{"compound": "palladium sulfide (PdS)", "space_group": "#131", "measured": "PdS (B34, P42/m): density = 6.6 g/cm³", "method": "DFT-r2SCAN", "a-axis lattice constant [Å]": 3.498, "cell length c [Å]": 6.165, "mass density [g cm⁻³]": 6.098, "mean nearest-neighbour distance [Å]": 2.331, "minimum nearest-neighbour distance [Å]": 2.331}
{"compound": "tin silicide (SnSi9)", "space_group": "#82", "system": "neutral silicon-on-tin antisite, tin-rich, 40 atoms/cell", "method": "r²SCAN+rVV10", "remark": "doubtful: it includes the strain energy of another functional's geometry", "E_f [eV]": -0.27}
{"compound": "orthorhombic magnesium germanium nitride", "system": "manganese atom occupying a germanium lattice site, 1 out of 8", "measured": "MgGeN2 (Pna21): band gap = 4.28 eV (film, optical transmittance)", "method": "TM", "remark": "doubtful", "computed largest gap near E_F [eV]": 0.792}
{"compound": "InGeTe3", "space_group": "#148", "method": "TM", "electron effective mass [m₀]": 0.11}
{"compound": "hexagonal tungsten disilicide", "space_group": "#180", "system": "platinum atom occupying a tungsten lattice site, 1 out of 9", "method": "DFT-HSE06", "substitution energy [eV]": 2.08}
{"compound": "Mn-Fe-Ni compound MnFe3Ni4", "space_group": "#10", "system": "neutral manganese-on-nickel antisite (next to 8 Fe and 4 Ni), 32-atom supercell", "method": "DFT-r2SCAN", "average displacement of first-nearest-neighbor atoms away from the defect site [Å]": 0.047, "maximum change in position of a host atom [Å]": 0.084}
{"compound": "MgPb2SSe2", "space_group": "#156", "system": "(11-20)-oriented surface, film thickness 10.2 Å", "method": "DFT-HSE06", "computed E_g [eV]": 1.93}
{"compound": "GeSi2C3", "space_group": "Cm", "method": "DFT-r2SCAN", "a-axis lattice constant [Å]": 10.47, "unit-cell edge length b [Å]": 3.137, "cell length c [Å]": 4.576}
{"compound": "scandium chromium sulfide (ScCrS3)", "space_group": "#148", "system": "calcium atom occupying a scandium lattice site, 1 out of 6", "method": "optB88-vdW", "net spin magnetic moment per cell [Bohr magnetons]": 17, "largest on-site spin moment [Bohr magnetons]": 2.950}
{"compound": "barium disilicide (BaSi2)", "space_group": "#191", "system": "rubidium atom occupying a barium lattice site, 1 out of 12", "method": "DFT-r2SCAN", "substitution energy [eV]": 1.65}
{"compound": "Mn-Fe-Co compound Mn2Fe5Co", "space_group": "#187", "system": "(11-20)-oriented surface, film thickness 3.7 Å", "method": "DFT-PBEsol", "remark": "doubtful: the cells may differ in a second way, such as a distortion that only some of them made, so their differences needn't come from the stated change", "total magnetic moment per atom [μB per atom]": 2.42}
{"compound": "Al2B3P4As", "space_group": "#160", "system": "(11-20)-oriented surface, film thickness 6.9 Å", "method": "DFT (LDA)", "computed E_g [eV]": 0.74}
{"compound": "MnFeCo3Ni3", "space_group": "C2/m", "method": "DFT-PBEsol", "total magnetic moment per atom [μB per atom]": 1.37}
{"compound": "W6Mo", "space_group": "Fmmm", "system": "(100) surface, 7.9 Å film", "method": "mBEEF", "mean density of states in a window of roughly ±0.2 eV centred on E_F [states/eV per atom]": 0.847}
{"compound": "Co-Pt-Cu compound CoPt2Cu", "space_group": "#123", "system": "(110)-oriented surface, film thickness 3.8 Å", "method": "HLE17", "total magnetic moment per atom [μB per atom]": 0.61}
{"compound": "lanthanum zinc vanadium oxide (La2ZnVO6)", "space_group": "#148", "system": "indium atom occupying a zinc lattice site, 1 out of 4", "method": "DFT-r2SCAN", "a-axis lattice constant [Å]": 5.628, "cell length c [Å]": 13.44, "mean distance between the dopant and its 6 nearest neighbours [Å]": 2.126, "ΔV_atom/V_atom [%]": 2.129}
{"compound": "indium zinc bromide (InZnBr3)", "space_group": "#1", "system": "silver atom occupying a zinc lattice site (site 1 of 2), 1 out of 6", "method": "DFT-PBEsol", "a-axis lattice constant [Å]": 6.321, "unit-cell edge length b [Å]": 6.669, "cell length c [Å]": 8.392, "mean distance between the dopant and its 4 nearest neighbours [Å]": 2.657, "ΔV_atom/V_atom [%]": -3.439}
{"compound": "Hg2Zn2STe3", "space_group": "#8", "system": "(010)-oriented surface, film thickness 8.7 Å", "method": "DFT-r2SCAN", "ionization potential (IP) [eV]": 5.54}
{"compound": "Rh3Sn4", "space_group": "C2/m", "system": "(100) surface, 12.5 Å film", "method": "SCAN+rVV10", "remark": "doubtful: it includes the strain energy of another functional's geometry", "E_surf [J m⁻²]": 1.74}
{"compound": "niobium tungsten molybdenum sulfide (NbWMoS6)", "space_group": "#156", "method": "GFN1-xTB (tight binding)", "remark": "doubtful: it relaxed to a cell whose proportions differ from the given one's by over 8%", "mean density of states in a window of roughly ±0.4 eV centred on E_F [states/eV per atom]": 0.337}
{"compound": "scandium bismuth selenide (ScBiSe)", "space_group": "#129", "method": "PET-OMAD-S (machine-learned potential)", "compression modulus [GPa]": 56}
{"compound": "ZrTa2C3", "space_group": "I4/mmm", "system": "(001) surface, 20.3 Å film", "method": "r²SCAN+rVV10", "remark": "doubtful: it includes the strain energy of another functional's geometry", "E_surf [J m⁻²]": 2.06}
{"compound": "ScPb2BiO6", "space_group": "P21/c", "system": "(010) surface, 5.8 Å film", "method": "HISS+SOC", "computed E_g [eV]": 3.29}
{"compound": "nickel indium telluride (Ni2InTe)", "space_group": "#57", "method": "PET-OMat-S (machine-learned potential)", "compression modulus [GPa]": 96}
{"compound": "cubic perovskite SrFeO3", "space_group": "Pm-3m", "system": "Al substituting for Fe, 1 in 8", "method": "DFT (LDA)", "remark": "doubtful: it includes the strain energy of another functional's geometry", "substitution energy [eV]": -4.02}
{"compound": "Y4TeSe2", "space_group": "R-3m", "system": "neutral Se vacancy, 28-atom cell", "method": "DFT-HSE06", "mean density of states in a window of roughly ±0.4 eV centred on E_F [states/eV per atom]": 0.527}
{"compound": "Mg2Al2S2Se3", "space_group": "#164", "system": "2D sheet, thickness of 2 layers", "method": "optB88-vdW", "computed lowest direct band-gap energy E_dir [eV]": 1.579}
{"compound": "Ta2W5Mo", "space_group": "Pbam", "system": "neutral Ta vacancy, 32-atom cell", "method": "TM", "mean density of states in a window of roughly ±0.4 eV centred on E_F [states/eV per atom]": 0.565}
{"compound": "MgZnSiO4", "space_group": "#26", "system": "copper atom occupying a magnesium lattice site, 1 out of 4", "method": "DD-r²SCANH", "remark": "doubtful", "computed largest gap near E_F [eV]": 5.807}
{"compound": "Zn5CdS5Se", "space_group": "#3", "method": "Stillinger-Weber (force field)", "cell volume per atom [Å³/atom]": 21.3}
{"compound": "TaMoS3Se", "space_group": "R3m", "system": "Te substituting for Se, 1 in 4", "method": "HSE06+D3(BJ)", "mean density of states in a window of roughly ±0.4 eV centred on E_F [states/eV per atom]": 0.312}
{"compound": "hafnium palladium hydride (Hf2PdH2)", "space_group": "#139", "system": "neutral vacancy on the hydrogen sublattice, 25-atom supercell", "method": "r²SCAN+D3(BJ)+SOC", "mean density of states in a window of roughly ±0.4 eV centred on E_F [states/eV per atom]": 0.595}